orthorhombic CoNi2Si6 (Immm, No. 71) was studied in DFT-PBEsol, where its cell volume per atom equals 12.8 A^3/atom. Within PET-OMat-S (machine-learned potential), monoclinic Mg4Hg2SeSTe4 (C2, No. 5) is found to have a cell volume per atom of 32.1 A^3/atom. Within PET-OMAD-S (machine-learned potential), tetragonal Pd5B (I4/mmm, No. 139) (under uniaxial strain of -2.4% in the [110] direction) is found to have a cell volume per atom of 13.6 A^3/atom. tetragonal manganese nickel nitride (Mn3NiN) (P4/mmm, No. 123) (under uniaxial strain of -0.5% in the [110] direction) was studied in PET-OMat-S (machine-learned potential), where its cell volume per atom equals 11.1 A^3/atom. In the lab, unstrained Mn3NiN (Pm-3m) shows a volume of 11.74 Å³/atom (diffraction).